[LDA] filled skutterudite LaFe4Sb12: heat of formation = -0.28 eV per atom
[r²SCAN] Bi4GeTe7 [P-3m1]: heat of formation = -0.22 eV per atom; vs observed: formation enthalpy -191 kJ/mol, or -0.165 eV/atom
[revPBE] gamma-CuI [F-43m]: heat of formation = -0.12 eV per atom; vs observed: formation enthalpy -67.8 kJ/mol, or -0.351 eV/atom (marshite, 298 K)
[r²SCAN] Tl-2212 (Tl2Ba2CaCu2O8): heat of formation = -1.71 eV per atom
[rev-vdW-DF2] antifluorite Mg2Si: heat of formation = -0.17 eV per atom; vs observed: formation enthalpy -67 kJ/mol, or -0.23 eV/atom
[r²SCAN+rVV10] K3SmGa3B12S12I [P6322]: heat of formation = -0.93 eV per atom
[PBE] triclinic CuWO4: heat of formation = -1.59 eV per atom; vs observed: formation enthalpy -1105 kJ/mol (298 K)
[r²SCAN+D3] pyrophanite (MnTiO3) (remark: D3 may have made this false): heat of formation = -2.86 eV per atom; vs observed: formation enthalpy -1358.6 kJ/mol (pyrophanite, 298.15 K)